{"formula": "Ba2CuRhN2", "sg": "Pmmm", "xc": "DFT-r2SCAN", "magnetization M [μB/atom]": 0.0}
{"formula": "MgCrMoO₄", "sg": "Imma", "xc": "r2SCAN+U", "cell volume per atom [Å³ per atom]": 11}
{"formula": "SrHg₂Sb", "sg": "Cmcm", "xc": "DFT-r2SCAN", "density [g/cm^3]": 8.96, "cohesion energy [eV atom⁻¹]": 1.86, "density of states at the Fermi level [per eV per atom]": 0.29}
{"formula": "CaMg₂Ge₂", "sg": "I4/mmm", "xc": "DFT-r2SCAN", "formation energy [eV atom⁻¹]": -0.5}
{"formula": "wurtzite-derived Mg₂PN₃", "expt.": "volume = 10.87 Å³/atom (diffraction)", "xc": "r2SCAN+rVV10", "cell volume per atom [Å³ per atom]": 11}
{"formula": "BaPbSc₂O₅", "sg": "P4mm", "xc": "DFT-r2SCAN", "magnetization M [μB/atom]": 0.0}
{"formula": "SrSn3", "sg": "Pm-3m", "xc": "DFT-r2SCAN", "magnetization M [μB/atom]": 0.0}
{"formula": "KZnAs", "sg": "P-6m2", "xc": "DFT-r2SCAN", "highest Γ-point phonon frequency without LO–TO splitting [1/cm]": 243, "position of the strongest Raman peak [1/cm]": 243, "scattering efficiency S of the strongest band at Raman shifts above 50 cm⁻¹ [10⁻⁹ per cm and steradian]": 6640.9, "combined scattering efficiency of all Raman peaks above 50 cm⁻¹ (longitudinal optical phonons omitted) [10⁻⁹ per cm and steradian]": 7634.0, "integrated intensity of the strongest Raman mode normalized to the total spectral area [%]": 87}
{"formula": "CsRuHgAs", "sg": "Pmmn", "xc": "DFT-r2SCAN", "density [g/cm^3]": 7.05, "cohesion energy [eV atom⁻¹]": 2.98, "density of states at the Fermi level [per eV per atom]": 0.604}
{"formula": "Sn₄O(PO₄)₂", "sg": "I-4", "xc": "r2SCAN with independent particles and HSE06's gap", "high-frequency dielectric constant ε∞ in the independent-particle approximation": 3.89, "Abbe number Vd": 15.2, "spread of the absorption onset energy E_onset between polarisations [eV]": 0.24, "α(589 nm) [per μm]": 0.00}
{"formula": "KTlTe₂", "sg": "I4/mcm", "xc": "DFT-HSE06", "theoretical direct gap Eg^dir [eV]": 0.96}
{"formula": "Th₂AlH₄", "sg": "I4/mcm", "xc": "r2SCAN+rVV10", "magnetization M [μB/atom]": 0.0}